Computed values

PET-OMat-S (machine-learned potential) run on ordered Sn0.25Ge0.75Se (Cm) finished: mean atomic volume = 25 Å^3/atom
r2SCAN run on La6LuSc (Pmm2), 1 + 1 superlattice finished: mean atomic volume = 35 Å^3/atom
r²SCAN+rVV10+SOC run on GeSi3 (P3m1) finished: mean atomic volume = 21 Å^3/atom
PBEsol run on ordered In0.25Ga0.25Al0.5P (Pm), periodic 2/2 multilayer finished: mean atomic volume = 22 Å^3/atom
PET-MAD-S 1.6 (machine-learned potential) run on ordered Zr0.5Ti0.5MoN2 (Pmm2), periodic 1/1 multilayer finished: mean atomic volume = 10 Å^3/atom
PBEsol run on ordered SrZr0.5Ti0.5O3 (P4/mmm), periodic 1/1 multilayer finished: mean atomic volume = 13 Å^3/atom
PBEsol run on Sc2AlGaN4 (P2/m), 2 + 2 superlattice finished: mean atomic volume = 10 Å^3/atom
MACE-MPA-0 (machine-learned potential) run on ordered NiGa0.5Al0.5 (P4/mmm) finished: mean atomic volume = 12 Å^3/atom
GFN1-xTB (tight binding) run on wurtzite InP (P63mc) finished: mean atomic volume = 27 Å^3/atom; vs experiment: InP (F-43m): volume = 25.27 Å³/atom (diffraction)
PBEsol run on Ca3La3Pb2 (R-3m), 2 + 2 superlattice finished: mean atomic volume = 31 Å^3/atom
PBE run on CuGaSeS (I2_12_12_1), periodic 1/1 multilayer finished: mean atomic volume = 21 Å^3/atom
SevenNet-0 (machine-learned potential) run on TaSbNb2C2S2 (Pmn2_1), periodic 2/2 multilayer finished: mean atomic volume = 15 Å^3/atom
PBE run on Sr2TiSnO6 (Fm-3m), 1 + 1 superlattice finished: mean atomic volume = 13 Å^3/atom
SCAN run on CsTlCl3 (Fm-3m) finished: mean atomic volume = 34 Å^3/atom
PBEsol run on Sn4TeSeS6 (C2), 2 + 2 superlattice finished: mean atomic volume = 29 Å^3/atom
PBE run on PdAuCu2Sn4 (Pmm2), periodic 2/2 multilayer finished: mean atomic volume = 21 Å^3/atom